WHfIn₂O₈ (space group P1) by r²SCANh → theoretical band gap 4.0 eV
ZnCaF₄ (space group I4₁/a) by HSE06 hybrid DFT → theoretical lowest direct bandgap 7.62 eV, theoretical density 3.87 g/cm³, E_compound − E_competing phases 6 meV atom⁻¹
Ag₄O₃ (space group C2/m) by r2SCAN meta-GGA → net magnetic moment μ 0.0 Bohr magnetons per atom
AlMn₅Te₈ (space group P3m1) by r²SCAN+rVV10 → heat of formation -0.5 eV/atom
Ni₃Ba₂F₁₅ (space group P1) by r²SCAN+U (remark: the magnetic order is undecided) → net magnetic moment μ 0.1 Bohr magnetons per atom
NbMnI₆ (space group P312) by r²SCAN+U+rVV10 → net magnetic moment μ 0.8 Bohr magnetons per atom
Ti₂Pb₅O₉ (space group Imm2) by r²SCAN+rVV10 → theoretical density 8.11 g/cm³, E_compound − E_competing phases 59 meV atom⁻¹, cohesion energy 5.23 eV/atom
CaBr₂·2H₂O (space group C2/m) by r²SCAN+D3 → theoretical density 2.64 g/cm³, E_compound − E_competing phases 7 meV atom⁻¹
MnTaGe (space group P6̄2m) by r2SCAN meta-GGA (remark: the magnetic order is undecided) → net magnetic moment μ 0.0 Bohr magnetons per atom
manganic oxide (space group P3̄1c) by r²SCAN+U → heat of formation -2.0 eV/atom [experimental value: Mn2O3 (phase not stated): formation enthalpy -959 kJ/mol (298 K)]
Ti₃HfBa₄O₁₂ (space group Cm) by r²SCANh → theoretical band gap 3.8 eV
MnCaSi₂O₆ (space group C2) by r2SCAN meta-GGA → heat of formation -2.9 eV/atom [experimental value: MnCaSi2O6 (clinopyroxene, C2/c): formation enthalpy -2947.2 kJ/mol (298 K)]
IrLa₂NaO₆ (space group P2₁/c) by r²SCAN+rVV10 → theoretical density 7.42 g/cm³, E_compound − E_competing phases -28 meV atom⁻¹, cohesion energy 5.99 eV/atom
K3NbH6 (space group P21/c) by a test of r²SCAN's magnetic order (no splitting calculated) → HSE06 mean altermagnetic band splitting 0.000 eV
vanadium(III) oxyfluoride (space group Pca2₁) by r²SCAN+rVV10 → net magnetic moment μ 0.7 Bohr magnetons per atom
ScZnRbF₆ (space group P4₂/mmc), no spin by r2SCAN meta-GGA → mean atomic volume 15 Å³ per atom
Bi2OS2 (space group P4/nmm) by a Pourbaix diagram (r²SCAN+rVV10, with tabulated energies of ions and oxides) → highest atomic fraction in aqueous or gaseous species (excluding O and H atoms) at pH 7 over the potential range −0.7 to 0.7 V 50 %, PBR based on oxygen-containing solid products at the largest decomposition driving force (pH 7, −0.7 to 0.7 V) 1.1, maximum Pourbaix decomposition energy at pH 7 from −0.7 to 0.7 V 1.36 eV/atom
SrZnOSe (space group P63mc) by r2SCAN meta-GGA → net magnetic moment μ 0.0 Bohr magnetons per atom
CaGe₂O₅ (space group P1̄) by DFT (PBE) → theoretical lowest direct bandgap 2.45 eV
Pt₂Ni₂FeTh (space group Pmma) by r2SCAN meta-GGA → heat of formation -0.7 eV/atom
Au₃KTe₂ (space group P3̄m1) by r2SCAN meta-GGA → theoretical band gap 1.2 eV
NaInS2 (space group I41/amd) by r²SCAN+rVV10 → net magnetic moment μ 0.0 Bohr magnetons per atom
alpha-AlLuB₄ by r2SCAN meta-GGA → theoretical density 6.95 g/cm³, E_compound − E_competing phases -42 meV atom⁻¹, cohesion energy 5.99 eV/atom, Fermi-level density of states 0.12 per eV per atom
Si₂O₃(OH)₂·2H₂O (space group Cc) by r²SCAN+rVV10 → E_compound − E_competing phases 33 meV atom⁻¹
CaPtC₂N₂ (space group Amm2), compare: mixture by RPBE against the same mixture → RPBE formation energy with respect to the mixture of competing phases 160 meV atom⁻¹
HgCsSb (space group P6̄m2) by HSEsol → theoretical density 6.44 g/cm³
Li2AlCrO4 (space group R-3m) by HSE06 hybrid DFT → net magnetic moment μ 0.0 Bohr magnetons per atom
SnTlSbSe₃ (space group P1̄) by r²SCAN+rVV10 → heat of formation -0.4 eV/atom
NaCuSe2 (space group Pnnm) by HSE06 hybrid DFT → theoretical lowest direct bandgap 1.47 eV
ScLiCs₂Cl₆ (space group Fm3̄m) by r²SCAN+rVV10 → theoretical density 3.35 g/cm³, E_compound − E_competing phases -21 meV atom⁻¹, cohesion energy 3.99 eV/atom
Cr₂S₂Cl (space group Pnma) by r2SCAN meta-GGA → highest magnetic moment on any atom 3.38 Bohr magnetons, μ_0M 0.86 T, magnitude of the spin polarization at the Fermi level 100 %, energy change from FM to the most stable non-FM ordering 4 meV per magnetic atom
Cd₃MnNaP₃ (space group Pm) by r²SCAN+rVV10 → net magnetic moment μ 0.0 Bohr magnetons per atom